[SevenNet-0 (machine-learned potential)] Ge3Si5 (Pmm2), +3% biaxial strain in the (001) plane: atomic volume = 22.2 Å^3/atom
[HSE03] wurtzite magnesium telluride (No. 186), biaxial ε_∥ = +1%, (11-20) plane: calculated min. direct gap = 2.978 eV [observed: unstrained MgTe (β, wurtzite, P63mc): band gap = 3.49 eV (direct)]
[AM05] Pb2GaNbO6 (P4/mmm): atomic volume = 12.5 Å^3/atom
[DFT (PBE)] V2TiC3 (No. 164), fixed Ta2TiC3 cell: average nearest-neighbor distance = 2.207 Å, average distance from the V site to its 6 nearest neighbors = 2.203 Å
[PET-MAD-S 1.6 (machine-learned potential)] ScZn3Ag4 (No. 229): formation energy = -0.04 eV per atom
[PET-OMat-S (machine-learned potential)] PtAl2 (platinum dialuminide) (No. 139), biaxial ε_∥ = -1%, (001) plane: atomic volume = 15.1 Å^3/atom [observed: unstrained PtAl2 (Fm-3m): volume = 17.20 Å³/atom (diffraction)]
[LAK] HfNbO4 (I41/a) (remark: doubtful): density of states N(E) averaged over approximately E_F ± 0.4 eV = 0.616 states/eV per atom
[LAK] Ca2LaCP (No. 99): formation energy = -0.59 eV per atom